Volume: theory against experiment

CeTi2O6 (C2/c). Calculations give 11.63 Å³/atom with r²SCAN+rVV10 and 11.76 Å³/atom with r²SCAN. In the lab it is 12.28 Å³/atom (diffraction).

KAsOF4 (P21/c). Calculations give 14.17 Å³/atom with r²SCAN. Measurements give 14.38 Å³/atom (diffraction).

MgCd(NO2)4·2H2O (C2/c). Calculations give 11.79 Å³/atom with r²SCAN. In the lab it is 11.95 Å³/atom (diffraction).

CsFeCl3·2H2O (Pcca). Calculations give 16.88 Å³/atom with r²SCAN+U. Measurements give 16.76 Å³/atom (diffraction).

RbCO2N4 (C2/c). Calculations give 15.15 Å³/atom with HSE, 13.56 Å³/atom with r²SCAN+rVV10 and 14.22 Å³/atom with r²SCAN. In the lab it is 13.92 Å³/atom (153 K, diffraction).

NaSb5O8 (P-1). Calculations give 17.98 Å³/atom with HSE and 17.31 Å³/atom with r²SCAN. Measurements give 16.66 Å³/atom (diffraction).

NaCa2Al2(PO4)2(OH)F4·2H2O (P21/m). Calculations give 9.81 Å³/atom with r²SCAN. Experiment gives 9.82 Å³/atom (diffraction).

C6H3N2SBr (P-1). Calculations give 12.57 Å³/atom with r²SCAN+rVV10. In the lab it is 13.04 Å³/atom (293 K, diffraction).

LiBrO4·3H2O (P63mc). Calculations give 9.13 Å³/atom with r²SCAN+rVV10 and 9.28 Å³/atom with r²SCAN+D4. Experiment gives 9.84 Å³/atom (296 K, diffraction).

C4O2S4 (P21/c). Calculations give 17.66 Å³/atom with PET-OMat-S+D3(BJ) (machine-learned potential), 17.4 Å³/atom with MACE-MPA-0+D3(BJ) (machine-learned potential), 16.37 Å³/atom with r²SCAN+rVV10, 16.67 Å³/atom with r²SCAN+D3(BJ) and 16.89 Å³/atom with r²SCAN+D3(BJ)-ATM. Experiment gives 17.27 Å³/atom (293 K, diffraction).

WS2 (P63/mmc). Calculations give 17.09 Å³/atom with LDA, 17.93 Å³/atom with MACE-MPA-0+D3(BJ) (machine-learned potential), 17.36 Å³/atom with SevenNet-0+D3(BJ) (machine-learned potential), 16.75 Å³/atom with HSE06+D3 and 17.96 Å³/atom with PET-MAD-S 1.6+D3(BJ) (machine-learned potential). In the lab it is 17.68 Å³/atom (diffraction).

U4Ni11Ga20 (C2/m). Calculations give 15.15 Å³/atom with r²SCAN. Measurements give 15.38 Å³/atom (diffraction).

CsVP2S7 (C2). Calculations give 27.64 Å³/atom with GGA-PBE, 26.13 Å³/atom with r²SCAN, 27.59 Å³/atom with PET-OMat-S (machine-learned potential), 24.92 Å³/atom with GGA-PBEsol and 26.9 Å³/atom with HSE. Experiment gives 24.78 Å³/atom (293 K, diffraction).

Tl4GeS4 (Cc). Calculations give 28.7 Å³/atom with r²SCAN and 27.3 Å³/atom with r²SCAN+rVV10. In the lab it is 27.51 Å³/atom (diffraction).

Eu(CH3ON)2(HCO2)3 (C2). Calculations give 10.3 Å³/atom with r²SCAN. Measurements give 10.27 Å³/atom (293 K, diffraction).

Li2Sr6Cr2ON8 (P-1). Calculations give 15.06 Å³/atom with r²SCAN. In the lab it is 15.15 Å³/atom (diffraction).